{"compound": "LaCo2Ge2", "space_group": "I4/mmm", "method": "AM05", "calculated energy gap [eV]": 0.0}
{"compound": "C₂Ga₂In", "space_group": "I4/mmm", "method": "DFT (PBEsol)", "calculated energy gap [eV]": 0.0}
{"compound": "AlGaTi₂", "space_group": "Cmmm", "system": "-0.75% uniaxial strain along [010]", "method": "DFT (PBE)", "calculated energy gap [eV]": 0.0}
{"compound": "V2SeS", "space_group": "Imm2", "method": "DFT (PBEsol)", "calculated energy gap [eV]": 0.0}
{"compound": "Cd₃O₈Sn₃Zn₂", "space_group": "P4mm", "system": "at 4 GPa", "method": "PBE+D3(BJ)", "calculated energy gap [eV]": 0.0}
{"compound": "CaH₂", "space_group": "Fm3̄m", "system": "at 16 GPa", "method": "DFT (PBE)", "calculated energy gap [eV]": 0.0}
{"compound": "rhombohedral KNbO₃", "space_group": "R3m", "method": "mBJ", "calculated energy gap [eV]": 3.0}
{"compound": "F₅LiNa₄", "space_group": "R3̄m", "method": "SCAN", "calculated energy gap [eV]": 7.2}
{"compound": "HfO₈Ti₃", "space_group": "Cmmm", "system": "-1% biaxial strain in the (001) plane", "method": "GLLB-SC", "calculated energy gap [eV]": 4.1}
{"compound": "Ge₃Si", "space_group": "P3̄m1", "method": "B3LYP", "calculated energy gap [eV]": 1.3}
{"compound": "Ga2AlP3", "space_group": "P63mc", "method": "r2SCAN meta-GGA", "calculated energy gap [eV]": 1.7}
{"compound": "LiNaP₂Se₄", "space_group": "Cm", "method": "HSE06@PBE", "calculated energy gap [eV]": 0.4}
{"compound": "Si₃TiV₄", "space_group": "I4/mcm", "method": "rSCAN", "calculated energy gap [eV]": 0.0}
{"compound": "SnBrI", "space_group": "P3m1", "system": "on the lattice of PbBrI", "method": "GW (G0W0 from LDA)", "calculated energy gap [eV]": 2.8}
{"compound": "CoSiV", "space_group": "F4̄3m", "method": "r2SCAN0", "remark": "doubtful: the run may have ended in a false, metastable or unconverged electronic or spin state", "calculated energy gap [eV]": 2.4}
{"compound": "AgK₅Te₃", "space_group": "P6̄2m", "method": "r2SCAN meta-GGA", "calculated energy gap [eV]": 1.6}
{"compound": "BaO₄Se", "space_group": "F4̄3m", "method": "HSE06@PBE", "calculated energy gap [eV]": 5.3}
{"compound": "AsCuK₂", "space_group": "Cmcm", "system": "at 3 GPa", "method": "DFT (PBEsol)", "calculated energy gap [eV]": 1.1}
{"compound": "ZrOS", "space_group": "F-43m", "method": "HSE06@PBE", "calculated energy gap [eV]": 2.7}
{"compound": "Al4As3Sb", "space_group": "Pmm2", "system": "-2.4% biaxial strain in the (100) plane, other dimensions held", "method": "DFT (PBE)", "calculated energy gap [eV]": 0.9}
{"compound": "vacancy-ordered double perovskite Cl₆Rb₂Te", "system": "-1.2% biaxial strain in the (001) plane", "method": "PBE0@PBE", "calculated energy gap [eV]": 4.1, "experiment": "unstrained Cl6Rb2Te (Fm-3m): optical gap = 2.38 eV (300 K, diffuse reflectance)"}
{"compound": "MgO₄ScY", "space_group": "Aem2", "method": "DFT-LDA", "calculated energy gap [eV]": 3.5}
{"compound": "MgZnO2", "space_group": "P-4m2", "method": "GW (G0W0 from PBE)", "calculated energy gap [eV]": 3.9, "experiment": "Mg0.5Zn0.5O (alloy): band gap = 4.5 eV (film)"}
{"compound": "zinc-blende InP", "system": "-2% biaxial strain in the (001) plane", "method": "HSE06@PBE", "calculated energy gap [eV]": 1.1, "experiment": "unstrained InP (cubic, F-43m): band gap = 1.34 eV (293 K)"}
{"compound": "AgBr₄Sb", "space_group": "P2/m", "system": "at 1 GPa", "method": "DFT (PBEsol)", "calculated energy gap [eV]": 1.0}
{"compound": "CrLiOS", "space_group": "P3m1", "method": "r2SCAN meta-GGA", "remark": "not the ground state", "calculated energy gap [eV]": 1.6}
{"compound": "wurtzite CdSe", "space_group": "P6₃mc", "method": "HSE06@PBE", "calculated energy gap [eV]": 1.3, "experiment": "band gap = 1.75 eV (hexagonal)"}
{"compound": "O₄TiV", "space_group": "I4̄m2", "system": "started as I-4m2", "method": "HSE06 hybrid DFT", "calculated energy gap [eV]": 0.0}
{"compound": "3R-MoS2", "space_group": "R3m", "system": "+3.6% uniaxial strain along [11-20]", "method": "HSE06@PBE", "calculated energy gap [eV]": 1.2}
{"compound": "GeSeSnTe", "space_group": "R3m", "method": "HSE06@PBE", "calculated energy gap [eV]": 0.5}
{"compound": "Mg₅O₆Zn", "space_group": "C2/m", "method": "GLLB-SC", "calculated energy gap [eV]": 6.4}
{"compound": "Ge₃Hf₃N₈", "space_group": "P6̄", "method": "HSE06 hybrid DFT", "calculated energy gap [eV]": 2.9}